Benchmark for GdCo9Si4 (I4/mcm)

Net moment. Calculations give 0.144 μB/atom with PBE+U and 1.222 μB/atom with r2SCAN. In the lab it is 0.3581 μB (saturation moment per atom, polycrystal, 3 K, SQUID magnetometry).

Lattice constant a. Calculations give 7.708 Å with PBE+U. Experiment gives 7.77 Å (polycrystal, powder X-ray diffraction) and 7.763 Å (polycrystal, 295 K, powder X-ray diffraction).

Lattice constant c. Calculations give 11.45 Å with PBE+U. Measurements give 11.486 Å (polycrystal, 295 K, powder X-ray diffraction) and 11.498 Å (polycrystal, powder X-ray diffraction).

Band gap. Calculations give 0.00 eV with r2SCAN. Measurements give 0 eV (metallic, no gap).